Calculations on ZrTiO4 in #88 with DFT (r2SCAN) yield a volume per atom of 10.7 Å³/atom. With rev-vdW-DF2, we obtain for Cu2ZnSnSTeSe2 in P1 a volume per atom of 24.5 Å³/atom. With DFT (PBE), we obtain for ZnTe in #216 a volume per atom of 29.5 Å³/atom. As measured, ZnTe (F-43m) has a volume of 28.22 Å³/atom (diffraction). With DFT (PBEsol), we obtain for LiNbO3-type LiTaO3 a volume per atom of 10.5 Å³/atom. As measured, it has a volume of 10.56 Å³/atom (diffraction). With DFT (PBE), we obtain for InGaN2 in Pmn21 a volume per atom of 13.8 Å³/atom. With DFT (r2SCAN), we obtain for PdTe2 in #205 a volume per atom of 24.7 Å³/atom. As measured, PdTe2 (P-3m1) has a volume of 23.90 Å³/atom (113 K, diffraction). With DFT (r2SCAN), we obtain for BaSrTi2O6 in #160 a volume per atom of 12.5 Å³/atom. With DFT (PBE), we obtain for Sn3SiGe2O12 in #3 a volume per atom of 17.0 Å³/atom. Calculations on CoNi2Al2 in #44 with SevenNet-0 (machine-learned potential) (remark: doubtful: it relaxed to a cell whose proportions differ from the given one's by over 8%) yield a volume per atom of 12.2 Å³/atom. With SevenNet-0 (machine-learned potential), we obtain for KMg3ZnAsO3 in Amm2 a volume per atom of 18.6 Å³/atom. With DFT (PBE), we obtain for TaNb2C3 in #71 a volume per atom of 11.2 Å³/atom. Calculations on CuPt-ordered InGaP2 in #160 with DFT (LDA) yield a volume per atom of 22.3 Å³/atom. Calculations on HfTiSi2 in #11 with MACE-MPA-0 (machine-learned potential) yield a volume per atom of 16.0 Å³/atom. Calculations on FeTaO4 in #12 with DFT (PBE) yield a volume per atom of 13.2 Å³/atom. With DFT (PBE), we obtain for Si2GeC in #156 a volume per atom of 15.5 Å³/atom. Calculations on K3AgCr2O8 in #164 with PET-OMat-S (machine-learned potential) yield a volume per atom of 16.7 Å³/atom. With WC, we obtain for rock-salt PbS a volume per atom of 25.6 Å³/atom. As measured, it has a volume of 26.06 Å³/atom (250 K, diffraction). With DFT (LDA), we obtain for Ta3Nb2WC6 in #189 a volume per atom of 11.0 Å³/atom. Calculations on InTe in #140 with PET-OMAD-S (machine-learned potential) yield a volume per atom of 30.6 Å³/atom. Experimentally, InTe (Fm-3m) has a volume of 29.22 Å³/atom (diffraction). Calculations on Ti3CN2 in #71 with PET-MAD-S 1.6 (machine-learned potential) yield a volume per atom of 9.8 Å³/atom. With SevenNet-l3i5 (machine-learned potential), we obtain for AlIn3P2As2 in #42 a volume per atom of 26.5 Å³/atom. With SevenNet-0 (machine-learned potential), we obtain for zinc-blende InBi a volume per atom of 40.2 Å³/atom. Experimentally, InBi (P4/nmm) has a volume of 29.88 Å³/atom (diffraction). Calculations on Cs6Y2ScAs3Se3 in #189 with PET-OMAD-S (machine-learned potential) yield a volume per atom of 42.5 Å³/atom. Calculations on Nb4C5 in #87 with DFT (PBE) yield a volume per atom of 12.1 Å³/atom. Calculations on ilmenite MnCoO3 with PET-OMat-S (machine-learned potential) (remark: not the ground state) yield a volume per atom of 10.1 Å³/atom. Calculations on InGa2PAs2 in #156 with PET-OMat-S (machine-learned potential) yield a volume per atom of 24.7 Å³/atom. With optB88-vdW, we obtain for RuPt in #123 a volume per atom of 14.8 Å³/atom. Calculations on Li4ClF3 in Pm-3m with DFT (PBEsol) yield a volume per atom of 10.5 Å³/atom. With DFT (PBE), we obtain for Sr3Zr2NbO9 in #164 a volume per atom of 14.1 Å³/atom. With MACE-MPA-0+D3(BJ) (machine-learned potential), we obtain for In3GaSe4 in #6 a volume per atom of 28.8 Å³/atom. Calculations on Sn3Ge4Si2C in #8 with DFT (PBE) yield a volume per atom of 23.6 Å³/atom. Calculations on GeSb2Se2Te2 in #22 with PET-OMat-S (machine-learned potential) yield a volume per atom of 29.9 Å³/atom.